compound, space group, case, observed, functional, result
IrCo2Ni, P-6m2, -, -, DFT (PBEsol), volume 12 Å³ per atom
Au3Sn2Bi2, C2/m, "As_Bi, 25% As", -, r2SCAN meta-GGA, density of states within about 0.4 eV of the Fermi level 0.400 states/eV per atom
K3Ag3As2, R-3m, -, -, HSE06 hybrid DFT, bulk modulus 24 GPa
MoSSe, R3m, -, "MoSSe (Janus 1H monolayer, P3m1): optical gap = 1.75 eV (monolayer, 77 K, photoluminescence)", r²SCAN+D3(BJ), calculated band gap 0.8 eV